[r2SCAN+D3] In2 S5 Zn2 in R3m, #160: E_f = -0.79 eV atom⁻¹
[vdW-DF2] K1 S8 Sb5 in Pc, #7: volume per atom = 30.0 Å³ per atom
[revPBE+D3] Heusler Co2MnSn: a-axis lattice constant = 5.908 Å; vs measured: a = 6 Å (L2_1 Heusler, bulk)
[B3LYP] Ga3 Ge2 Nd3 O10 S3 in P-62c, #190: volume per atom = 15.9 Å³ per atom
[BEEF-vdW] FeSi-type RuGe: E_f = -0.24 eV atom⁻¹
[HSEsol] A15 V3Ga: V spin magnetic moment m_s = 1.65 μ_B
[hybrid DFT (HSE06)] rock salt MnO: Mn spin magnetic moment m_s = 4.25 μ_B; vs measured: ordered moment 4.58 μB (for Mn)
[MS2] AlB2-type MnB2: E_f = -0.30 eV atom⁻¹; vs measured: formation enthalpy -94.14 kJ/mol, or -0.3252 eV/atom (298 K)
[BLYP] C14 TiMn2: net magnetization = 0.17 μ_B/atom
[HISS] Ag1 In3 K2 Se6 in C2/c, #15, after r2SCAN+rVV10 structural relaxation: calculated min. direct gap = 2.49 eV
[r2SCAN0] SrHfO3 in Pnma: a-axis lattice constant = 5.775 Å, cell length b = 8.136 Å, unit cell dimension c = 5.747 Å; vs measured: a = 4.069 Å (perovskite, on the paper's own axes)
[vdW-DF-cx] mixed-valence perovskite CsAuI3: calculated min. direct gap = 0.38 eV; vs measured: band gap 1.06 eV (powder, optical absorption edge)
[r2SCAN+rVV10] LuCoC2 in Amm2: atomization energy per atom = 6.65 eV atom⁻¹
[DFT (r2SCAN)] high-temperature Ru2Ge3: volume per atom = 15.4 Å³ per atom; vs measured: volume 14.76 Å³/atom (diffraction)
[r2SCAN+rVV10] Rb4Ge(P2Se6)2 in Pca21: a-axis lattice constant = 14.108 Å, cell length b = 7.304 Å, unit cell dimension c = 24.288 Å; vs measured: a = 14.188, b = 7.357, c = 24.291 Å (293 K, diffraction, on the paper's own axes)
[MS2] Mg3Al2Si3O12 in Ia-3d: a-axis lattice constant = 11.432 Å; vs measured: a = 11.457 Å (diffraction)
[r2SCAN+D4] O3 Se1 Zn1 in Pbca, #61: a-axis lattice constant = 6.187 Å, cell length b = 11.987 Å, unit cell dimension c = 7.135 Å; vs measured: a = 6.225, b = 11.976, c = 7.188 Å (diffraction, on the paper's own axes)
[DFT (r2SCAN)] ZnMoO4 in P-1, on the r2SCAN+rVV10 structure: optical dielectric constant = 3.59
[HSEsol] B2 GdRh: Gd spin magnetic moment m_s = 7.10 μ_B, Rh spin magnetic moment m_s = 0.42 μ_B
[r2SCAN+U] red bronze KMo3O9 (remark: in its own antiferromagnetic order): net magnetization = 0.00 μ_B/atom
[DFT (r2SCAN)] FeB-type TiSi in Pnma, #62: E_f = -0.79 eV atom⁻¹; vs measured: formation enthalpy -39.2 kcal/mol, or -0.85 eV/atom (orthorhombic)
[DFT (PBEsol)] defect chalcopyrite ZnGa2Se4: a-axis lattice constant = 5.508 Å; vs measured: a = 5.496, c = 10.99 Å (thiogallate)
[SCAN] TiAl3-type VPt3: volume per atom = 14.4 Å³ per atom; vs measured: volume 14.58 Å³/atom (diffraction)
[DFT (r2SCAN)] Cr5 Se8 Tl1 in C2/m, #12: net magnetization = 1.07 μ_B/atom